First-principles data

hexagonal Nb2PbC (space group P6_3/mmc) (on the lattice of Nb2GaC) was studied in PBEsol, where its DOS within ~0.2 eV of EF equals 0.405 states/eV per atom.
Within LDA+SOC, monoclinic SnZrS2Se2 (space group C2/m) is found to have a DOS within ~0.2 eV of EF of 0.194 states/eV per atom.
Within MS2, BaSrRh2O6 (space group P3m1) is found to have a DOS within ~0.2 eV of EF of 0.544 states/eV per atom.
Within HSE12, orthorhombic CoNi (space group Pmma) (at 5 GPa) is found to have a DOS within ~0.2 eV of EF of 0.374 states/eV per atom, a spin polarisation in the vicinity of the Fermi level of -50.22 % and a maximum local spin moment of 2.182 μ_B. Experimentally, CoNi (alloy, Fm-3m) at ambient pressure has an ordered moment of 1.8 μB (for Co, neutron diffuse scattering).
tetragonal MnPtCu2 (space group P4/mmm) was studied in HSE03, where its DOS within ~0.2 eV of EF equals 0.170 states/eV per atom, its spin polarisation in the vicinity of the Fermi level equals -6.87 % and its maximum local spin moment equals 4.339 μ_B.
tetragonal Fe4Cd3Ge (space group P4/mmm) was studied in AM05, where its DOS within ~0.2 eV of EF equals 0.933 states/eV per atom, its spin polarisation in the vicinity of the Fermi level equals -57.98 % and its maximum local spin moment equals 2.566 μ_B.
Y2CuO4 (space group I4/mmm) was studied in r2SCAN, where its DOS within ~0.2 eV of EF equals 0.095 states/eV per atom.
Lu5BiSe4 (space group Immm) was studied in HLE17, where its DOS within ~0.2 eV of EF equals 0.432 states/eV per atom.
Within rev-vdW-DF2, tetragonal In8Al (space group I4/mmm) (remark: doubtful) is found to have a DOS within ~0.2 eV of EF of 0.489 states/eV per atom.
orthorhombic HfSc2Pt2Ag3 (space group Amm2) was studied in r2SCAN+SOC, where its DOS within ~0.2 eV of EF equals 0.540 states/eV per atom.
UNCl (space group P4/nmm) was studied in PBEsol (remark: doubtful), where its DOS within ~0.2 eV of EF equals 1.786 states/eV per atom and its spin polarisation in the vicinity of the Fermi level equals 98.74 %.
Within optB86b-vdW, tetragonal Fe3Co4Si (space group I4/mmm) is found to have a DOS within ~0.2 eV of EF of 0.822 states/eV per atom, a spin polarisation in the vicinity of the Fermi level of -50.94 % and a maximum local spin moment of 2.649 μ_B.
Within r2SCAN, tetragonal MnCu3Zn4 (space group P4/mmm) (+0.75% biaxial strain in the (100) plane) is found to have a DOS within ~0.2 eV of EF of 0.303 states/eV per atom, a spin polarisation in the vicinity of the Fermi level of -12.56 % and a maximum local spin moment of 3.777 μ_B.
Within HSE06+D3(BJ), Hf2NbS3Te3 (space group P3m1) (-3% biaxial strain in the (0001) plane) is found to have a DOS within ~0.2 eV of EF of 0.346 states/eV per atom.
tetragonal TiVAl (space group I4mm) (on the lattice of CoVAl) was studied in TM, where its DOS within ~0.2 eV of EF equals 1.207 states/eV per atom, its avg. Fermi velocity vF equals 2.043 10⁵ m/s, its spin polarisation in the vicinity of the Fermi level equals 32.01 % and its maximum local spin moment equals 0.400 μ_B.
Within LDA, rhombohedral SnPbAs2 (space group R3m) is found to have a DOS within ~0.2 eV of EF of 0.452 states/eV per atom, an avg. Fermi velocity vF of 7.905 10⁵ m/s, a Voigt–Reuss–Hill shear modulus of 22.21 GPa, an aggregate Young's modulus Y (VRH) of 59.68 GPa, an elastic stiffness constant C11 of 94.73 GPa and an elastic stiffness constant C12 of 39.11 GPa.